{"formula": "Ge (germanium)", "xc": "GFN1-xTB (tight binding)", "calculated Vickers hardness (empirical relation) [GPa]": 5.097, "longitudinal sound speed in the polycrystalline material [km s⁻¹]": 4.810, "S-wave velocity of the polycrystalline material [km s⁻¹]": 2.612, "elastic-constant Debye temperature TD [K]": 299.2, "expt.": "Knoop hardness = 780 kgf/mm² (diamond, 300 K), longitudinal speed of sound = 5400 m/s (low frequency), transverse speed of sound = 3.1 km/s (293 K), Debye temperature = 362 K"}
{"formula": "beta-quartz silica", "xc": "DFT-PBE", "average electron effective mass [m_e]": 0.51, "expt.": "SiO2 (amorphous): electron mass = 0.5 m_e (film, tunnelling effective mass, thermally grown thin oxide, Fowler-Nordheim tunnelling)"}
{"formula": "TaNbCN", "sg": "Pmm2", "case": "+1.2% biaxial strain in the (010) plane", "xc": "DFT-PBEsol", "mean atomic volume [Å3/atom]": 11}
{"formula": "In2TeS", "sg": "Ima2, no. 46", "case": "ε_[100] = +1%, uniaxial", "xc": "DFT-r2SCAN", "mean atomic volume [Å3/atom]": 30}
{"formula": "tetragonal BiOI", "sg": "P4/nmm", "xc": "PBE+D3(BJ)", "harmonic mean of the directional hole effective masses [m_e]": 0.618}
{"formula": "TaRuBa2O6", "sg": "Fm-3m, no. 225", "xc": "DFT-PBE", "mean density of states in a window of roughly ±0.2 eV centred on EF [states/eV per atom]": 0.358, "spin polarization near EF [%]": -87.03, "highest spin moment of any atom [μ_B]": 0.748}
{"formula": "Lu2TaNbO8", "sg": "Immm", "case": "+1.2% uniaxial strain along [001]", "xc": "DFT-r2SCAN", "harmonic mean of the directional hole effective masses [m_e]": 2.562, "strain-induced change in total energy [meV atom⁻¹]": 1.455, "uniaxial normal stress (compression negative) [GPa]": 3.607}
{"formula": "Mg2CaSb2", "sg": "P-3m1, no. 164", "case": "(0001)-plane biaxial strain: +0.75%", "xc": "DFT-PBEsol", "mean atomic volume [Å3/atom]": 28, "expt.": "unstrained Mg2CaSb2 (P-3m1): volume = 28.51 Å³/atom (diffraction)"}